Simulation summary

formula	symmetry	functional	result	lab value
chalcopyrite CuAlTe$_2$	-	r²SCAN+rVV10	calculated E$_g$^dir 1.70 eV	band gap 2.18 eV (single crystal, 80 K, absorption edge from transmission and reflection)
TmCuNiMnO$_6$	R3	r²SCAN	density 7.14 g/cm³; energy relative to competing phases 132 meV atom⁻¹	-